[DFT-r2SCAN] rhombohedral LaAuCu2 [No. 160], (11-20) slab, 8.6 Å film: surface energy = 1.12 J/m2
[r²SCAN+SOC] orthorhombic CdZnSeTe [No. 24], Hg_Zn, 1 in 8 (remark: doubtful: it includes the strain energy of another functional's geometry): substitution energy = 0.93 eV
[r²SCAN+D3(BJ)] triclinic AgZn3GaS5 [No. 1], Tl_Zn (site 4 of 6), 1 in 12: net spin moment of the cell = 1 μB, largest spin moment on one atom = 0.206 μB
[AM05] orthorhombic Ti3W4 [No. 42]: density of states within about 0.2 eV of the Fermi level = 1.198 states/eV per atom
[DFT (LDA)] Ba2Au4SiGeS4Se4 [P2]: volume = 24.2 Å³/atom
[DFT-HSE06] monoclinic ordered Cs0.2K0.8H [No. 12], (010) slab, 8.1 Å film: surface energy = 0.26 J/m2
[DFT-HSE06] Hf3Ti3Ge2Si [P-62m], (10-10) surface, 6.0 Å film: density of states within about 0.2 eV of the Fermi level = 0.821 states/eV per atom
[rev-vdW-DF2] orthorhombic Ir5Pt [No. 65]: computed band gap = 0.00 eV
[HISS] orthorhombic TaNb2Mo2Si10 [No. 69], Va_Mo×, 45-atom cell: density of states within about 0.4 eV of the Fermi level = 0.271 states/eV per atom
[DFT-HSE06] orthorhombic Nb6WIr [No. 38], H_i×, 32-atom cell: density of states within about 0.4 eV of the Fermi level = 0.524 states/eV per atom
[DFT-PBEsol] triclinic MnBiVO5 [No. 1], Cu_Mn, 1 in 4: substitution energy = 1.67 eV
[r²SCAN+SOC] ZrTiN2 [P4mm], Sn substituting for Ti (site 2 of 4), 25% Sn: density of states within about 0.4 eV of the Fermi level = 0.377 states/eV per atom
[DFT-r2SCAN] monoclinic La8AuZn2 [No. 12]: density of states within about 0.4 eV of the Fermi level = 1.046 states/eV per atom
[r²SCAN+SOC] tetragonal TiMo7 [No. 123], Ti_Mo× (site 4 of 4), 32-atom cell: density of states within about 0.4 eV of the Fermi level = 0.559 states/eV per atom
[PBEsol+DMFT] Al2O3 [Pbcn], Mo substituting for Al, 6.25% Mo: largest lasting moment of a d shell in the paramagnet = 2.778 μB, largest instantaneous moment of a d shell = 2.940 μB
[DFT-HSE06] α-GeSe [Pnma]: computed widest gap near the Fermi level = 1.371 eV, computed gap between filled and empty levels = 1.371 eV; vs measured: band gap = 1.08 eV (indirect)
[DFT-HSE06] tetragonal Tl2ZnSnSe4 [No. 121]: volume = 28.1 Å³/atom
[N12] monoclinic WSb2S [No. 12], (110) slab, 15.6 Å film: density of states within about 0.2 eV of the Fermi level = 0.294 states/eV per atom
[r²SCAN+rVV10] delta-Al3Ni2, Mn_Al (6-fold site), 1 in 18: density of states within about 0.4 eV of the Fermi level = 0.301 states/eV per atom, spin polarisation near the Fermi level = 2.40 %, net spin moment of the cell = 4.48 μB, largest spin moment on one atom = 3.838 μB
[DFT-r2SCAN] Th3P4-type Hf3N4: computed widest gap near the Fermi level = 1.355 eV, computed gap between filled and empty levels = 1.355 eV; vs measured: band gap = 1.8 eV (at an unstated temperature, by x-ray absorption and emission)
[HISS] rhombohedral UO2F2 [No. 166], isolated sheet, 3 layers: electron affinity = 4.77 eV
[DFT-PBEsol] delafossite LaCuO2 [R-3m], Er substituting for La, 1 in 13: net spin moment of the cell = 3 μB, largest spin moment on one atom = 2.803 μB
[DFT-HSE06] rhombohedral Ti2Au2C [No. 166] (remark: doubtful: it includes the strain energy of another functional's geometry): energy of formation = -0.62 eV/atom
[r²SCAN+rVV10] orthorhombic WPd4Au [No. 47], Li_Pd (next to 4 Au, 7 Pd and 1 W), 1 in 24: substitution energy = -0.39 eV
[mBEEF] monoclinic Sn2Si2Ge3 [No. 8], Ga_Sn (site 2 of 4), 1 in 12 (remark: doubtful: it includes the strain energy of another functional's geometry): substitution energy = -0.17 eV
[DFT-r2SCAN] CsSnSb [P63mc], Si substituting for Sb, 1 in 8: lattice constant a = 4.489 Å, lattice constant c = 14.17 Å, mean distance from the doped site to its 3 nearest neighbours = 2.701 Å, change in volume per atom = -1.830 %
[HSE06+D3] monoclinic Bi6SeS5Te3 [No. 8]: energy of mixing from Bi2Se2Te and Bi2S2Te in the R3m structure = -1.678 meV/atom
[DFT-PBEsol] BaSi2 [P6/mmm], Rb substituting for Ba, 1 in 12: lattice constant a = 4.081 Å, lattice constant c = 5.037 Å, mean distance from the doped site to its 12 nearest neighbours = 3.487 Å, change in volume per atom = 0.414 %
[BEEF-vdW] La5GeSi2 [Fmmm]: density of states within about 0.4 eV of the Fermi level = 1.101 states/eV per atom
[r²SCAN+rVV10] orthorhombic WMoS2Se2 [No. 31], Cr_W, 1 in 4: substitution energy = 0.79 eV
[DFT-PBEsol] tetragonal Sc2AsSe [No. 123], Ar_i×, 32-atom cell: density of states within about 0.4 eV of the Fermi level = 0.399 states/eV per atom
[HSE12+SOC] monoclinic SrInClBr2 [No. 11], (010) slab, 11.8 Å film: electron affinity = 1.95 eV